Computed values

| compound | space group | system | method | average volume per atom [A^3/atom] | measured |
|---|---|---|---|---|---|
| WMoCuAl<sub>5</sub> | P4/mmm | - | r2SCAN | 14.5 | - |
| Li (lithium) | Im-3m | -4.5% isotropic strain within the (001) plane | r2SCAN | 21.1 | unstrained Li (Im-3m): volume 21.63 Å³/atom (293 K, diffraction) |
| TaTiAl<sub>6</sub> | Cmmm | - | EAM (force field) | 16.8 | - |
| rock-salt CaO | Fm-3m | +1.6% uniaxial strain along [111] | rev-vdW-DF2 | 14.1 | unstrained CaO (Fm-3m): volume 13.92 Å³/atom (298 K, diffraction) |